Computed values

Q: What does BEEF-vdW give for a neutral missing zirconium atom (VZr) (next to 1 N) in Zr2Nb2CN in P4mm (pure-element reservoirs, 24-atom supercell) (remark: doubtful: it includes the strain energy of another functional's geometry)?
A: The formation energy is 2.8 eV.

Task: estimate the DFT-HSE06 result for In2Cu2Hf2Se5S in Pm.
Answer: calculated bandgap energy 0.9 eV

Q: What does optB88-vdW give for Hf3N4(10-11) in R-3m (d_slab = 14.6 Å)?
A: The calculated bandgap energy is 1.1 eV.
As measured, bulk Hf3N4 (I-43d) has a band gap of 2.05 eV (soft X-ray absorption and emission spectroscopy).

Q: What does DFT-r2SCAN give for Gd3FeAlS7 in P63?
A: The highest spin magnetic moment among all atomic sites is 7.008 μ_B.

Task: estimate the DFT-r2SCAN result for a neutral Ga interstitial in GaBAs2 in I-42d (64-atom cell).
Answer: calculated width of the largest electronic gap close to E_F 0.636 eV and calculated occupied-unoccupied gap 0.000 eV

Q: What does AM05 give for a neutral hydrogen interstitial (H_{i}) in Pd3Sn in I4/mmm (supercell of 32 atoms, under palladium-rich conditions) (remark: doubtful: it includes the strain energy of another functional's geometry)?
A: The formation energy is 0.2 eV.

Q: What does DFT-PBEsol give for a (110) thin film of FeCoAl2 (ca. 8 Å thick, outermost cobalt exchanged for iridium)?
A: The mean nearest-neighbour distance is 2.441 Å, the geometric thickness (center to center of the outermost atoms) is 6.408 Å and the nearest-neighbour distance from a substitution site to the rest of the slab is 2.475 Å.

Q: What does DFT-r2SCAN give for CaMgLa4Zn6 in I4/mmm?
A: The formation enthalpy is -0.3 eV per atom.

Task: estimate the rev-vdW-DF2 result for Ru9Zn7Sb8 in Fm-3m (remark: doubtful: it includes the strain energy of another functional's geometry).
Answer: formation enthalpy -0.1 eV per atom

Task: estimate the DFT-PBEsol result for a neutral copper-on-iridium antisite (CuIr) in IrCuO4 in I41md (supercell of 24 atoms).
Answer: electronic density of states near the Fermi level (within about 0.4 eV) 0.692 states/eV per atom

Q: What does DFT-HSE06 give for a neutral Zn-on-Cd antisite in CdZn2S2Te in P3m1 (24-atom cell)?
A: The calculated width of the largest electronic gap close to E_F is 1.178 eV and the calculated occupied-unoccupied gap is 1.178 eV.

Q: What does DFT-r2SCAN give for a neutral Sn-on-Cd antisite in Na2CdSnO4 in P2/m (32-atom cell, from the pure elements)?
A: The formation energy is 1.6 eV.

Task: estimate the DFT-PBEsol result for Mn3SiC in I4/mcm (remark: doubtful).
Answer: volume per atom 10 Å³ per atom

Q: What does DFT-r2SCAN give for FeCo5Pd in R3m?
A: The electronic density of states near the Fermi level (within about 0.2 eV) is 0.863 states/eV per atom, the spin polarization near the Fermi level is -69.15 % and the highest spin magnetic moment among all atomic sites is 2.760 μ_B.

Q: What does DFT (LDA) give for an arsenic substitutional on silicon (AsSi) (site 2 of 2) in Ca2AgSi3 in Fmmm (1 in every 12 substituted)?
A: The electronic density of states near the Fermi level (within about 0.4 eV) is 0.266 states/eV per atom.

Task: estimate the DFT-HSE06 result for a (001) film of FeRh2Al8 (about 11 Å thick (on the ordered crystal's own axes)) (remark: not the ground state).
Answer: electronic density of states near the Fermi level (within about 0.2 eV) 0.209 states/eV per atom and highest spin magnetic moment among all atomic sites 2.268 μ_B

Q: What does DFT-r2SCAN give for La2Rh3Zn in R-3m?
A: The lattice parameter a is 5.735 Å and the lattice constant c is 11.96 Å.

Q: What does DFT-HSE06 give for CdBi2PbO6 in R3?
A: The calculated width of the largest electronic gap close to E_F is 3.027 eV and the calculated occupied-unoccupied gap is 3.027 eV.

Q: What does DFT-r2SCAN give for AlNbO4 in P2/c?
A: The formation enthalpy is -3.1 eV per atom.

Q: What does rev-vdW-DF2 give for a neutral missing cadmium atom (VCd) in Cd2Hg3Te5 in Cm (supercell of 30 atoms)?
A: The calculated occupied-unoccupied gap is 0.000 eV.

Q: What does DFT (LDA) give for an arsenic substitutional on tantalum (AsTa) in KTaO3 in Pm-3m (doped with 25% arsenic)?
A: The median energy of optical excitations is 6.470 eV.

Q: What does r2SCAN+D3(BJ)+SOC give for a neutral C vacancy in Y5C in R-3m (24-atom cell, Y-rich) (remark: doubtful: it includes the strain energy of another functional's geometry)?
A: The formation energy is 0.5 eV.

Q: What does r2SCAN+SOC give for a neutral tantalum-on-platinum antisite (TaPt) (site 2 of 3) in TaRh6Pt5 in Cmmm (pure-element reservoirs, 36-atom supercell) (remark: doubtful: it includes the strain energy of another functional's geometry)?
A: The formation energy is -1.3 eV.

Q: What does MS1 give for BaPdCuSi(11-20) in R3m (d_slab = 4.2 Å)?
A: The electronic density of states near the Fermi level (within about 0.2 eV) is 0.594 states/eV per atom.